Experiment gives TaB2 (P6/mmm) a volume of 8.98 Å³/atom (diffraction). Within PBEsol, AlB2-type tantalum diboride is found to have a volume per atom of 9.1 Å³/atom.
Within SOGGA11, C6H8Cl6Cu2N4 (P-1) (-1.6% biaxial strain in the (001) plane) (remark: not the ground state) is found to have a net magnetic moment μ of 0.08 Bohr magnetons per atom.
Within rVV10, Pt2NbS6 (C2/m) is found to have a formation energy of -0.60 eV per atom.
W2MoS4Te2 (Cm) (-1% uniaxial strain along [010]) was studied in PET-MAD-S 1.6+D3(BJ) (machine-learned potential), where its volume per atom equals 20.3 Å³/atom.